{"formula": "Cu5Sn", "sg": "R32, No. 155", "xc": "r2SCAN", "average volume per atom [Å³/atom]": 13}
{"formula": "Zr4CuC2N", "sg": "R-3m", "xc": "MACE-MPA-0 (machine-learned potential)", "average volume per atom [Å³/atom]": 14}
{"formula": "Ge2Si2C", "sg": "Cm", "xc": "PBEsol", "average volume per atom [Å³/atom]": 17}
{"formula": "Sc2Cu2Bi", "sg": "P4/mbm, No. 127", "xc": "MACE-MPA-0 (machine-learned potential)", "average volume per atom [Å³/atom]": 19}
{"formula": "MgScAu2Si2", "sg": "P-6m2, No. 187", "xc": "r2SCAN", "average volume per atom [Å³/atom]": 17}
{"formula": "Li2UN2", "sg": "P-3m1, No. 164", "xc": "PBEsol", "average volume per atom [Å³/atom]": 11}
{"formula": "Nb2TiGe2", "sg": "P4/mbm, No. 127", "xc": "PBEsol", "average volume per atom [Å³/atom]": 16}
{"formula": "CdAlAsSe", "sg": "R3m", "xc": "HSE06", "average volume per atom [Å³/atom]": 25}
{"formula": "ordered YIn0.5Ga0.5Al2", "sg": "P4/mmm, No. 123", "xc": "PBEsol", "average volume per atom [Å³/atom]": 20}
{"formula": "BaVRuO6", "sg": "P312, No. 149", "xc": "PBEsol", "remark": "not the ground state", "average volume per atom [Å³/atom]": 14}
{"formula": "Mo3MnAl2C2", "sg": "P3m1", "xc": "r2SCAN", "average volume per atom [Å³/atom]": 13}
{"formula": "Y4CNS2", "sg": "P2/m, No. 10", "xc": "r2SCAN+D3(BJ)", "average volume per atom [Å³/atom]": 18}
{"formula": "ZnSe", "sg": "Cmc21", "xc": "HSE06", "average volume per atom [Å³/atom]": 23, "experimental value": "ZnSe (F-43m): volume = 22.55 Å³/atom (diffraction)"}
{"formula": "GdNbO4", "sg": "C2/c", "xc": "PET-OMat-S (machine-learned potential)", "average volume per atom [Å³/atom]": 13}
{"formula": "Mg2Ge2PAs3", "sg": "P1", "xc": "r2SCAN", "average volume per atom [Å³/atom]": 24}
{"formula": "SrPtTe", "sg": "Cmcm, No. 63", "xc": "PBEsol", "average volume per atom [Å³/atom]": 26}
{"formula": "TiVB2", "sg": "Pm, No. 6", "xc": "MACE-MPA-0 (machine-learned potential)", "average volume per atom [Å³/atom]": 10}
{"formula": "VAu2", "sg": "Cmcm, No. 63", "xc": "PET-OMat-S (machine-learned potential)", "remark": "doubtful", "average volume per atom [Å³/atom]": 17, "experimental value": "volume = 15.93 Å³/atom (diffraction)"}
{"formula": "post-perovskite CaRuO3", "xc": "PBEsol", "average volume per atom [Å³/atom]": 11, "experimental value": "CaRuO3 (Pnma): volume = 11.29 Å³/atom (diffraction)"}
{"formula": "La2Ni3Pd2Au2", "sg": "Fmm2, No. 42", "xc": "PBEsol", "average volume per atom [Å³/atom]": 17}
{"formula": "Sr2SO5", "sg": "C2, No. 5", "xc": "PBEsol", "average volume per atom [Å³/atom]": 15}
{"formula": "Sr2PtCd3Al4", "sg": "P-4m2, No. 115", "xc": "PBEsol", "average volume per atom [Å³/atom]": 22}
{"formula": "CuP2BiSe6", "sg": "R-3, No. 148", "xc": "HSE06+D3", "average volume per atom [Å³/atom]": 26, "experimental value": "CuP2BiSe6 (P-31c): volume = 24.57 Å³/atom (293 K, diffraction)"}
{"formula": "TaRuNiPt", "sg": "Pmmm, No. 47", "xc": "PBEsol", "average volume per atom [Å³/atom]": 14}